DFT results

formula & symmetry & system & method & volume [Å³/atom] & experiment \\
\hline
AgCo2Zr2 & Immm & under biaxial strain of +0.75% in the (001) plane & DFT (r2SCAN) & 16.7 & - \\
In3Cu2 & P-3m1 & - & DFT (PBEsol) & 18.9 & - \\
Cu5Ag & P4/mmm & ε_[110] = +0.75%, uniaxial & DFT (PBEsol) & 12.3 & - \\
Al5Ru & P-62m & - & DFT (PBEsol) & 14.7 & - \\
CaY2S3O & Cm & - & DFT (r2SCAN) & 22.9 & - \\
Sn2Cu2PdAg3 & Amm2 & - & DFT (PBEsol) & 16.4 & - \\
InGaAsSb & P3m1 & under biaxial strain of +0.75% in the (11-20) plane & DFT (r2SCAN) & 29.0 & - \\
NaIrS2 & P3m1 & - & DFT (PBEsol) & 19.3 & - \\
SrCO3 & R3m & under biaxial strain of -0.75% in the (11-20) plane & MACE-MPA-0 (machine-learned potential) & 13.5 & unstrained SrCO3 (Pnma): volume = 12.76 Å³/atom (diffraction) \\
V4WMn & F-43m & - & DFT (PBEsol) & 13.4 & - \\
rhombohedral Bi & R-3m & +1.6% biaxial strain in the (11-20) plane & HSE12 & 36.9 & unstrained Bi (R-3m): volume = 35.07 Å³/atom (78 K, diffraction) \\
alpha-GaAgO2 & R-3m & ε_[1-100] = +1.5%, uniaxial & BEEF-vdW & 12.8 & unstrained GaAgO2 (Pna21): volume = 13.59 Å³/atom (293 K, diffraction) \\